6H-perovskite Ba3MgSb2O9 was studied in HSE06, corrected for spin-orbit coupling, where its calculated least direct gap equals 4.94 eV.
Within HSEsol, LiSrBO3 [P21/c, no. 14] is found to have a volume of 11.4 Å³ per atom. In experiments on LiSrBO3 (P21/c), the volume is 11.64 Å³/atom (diffraction).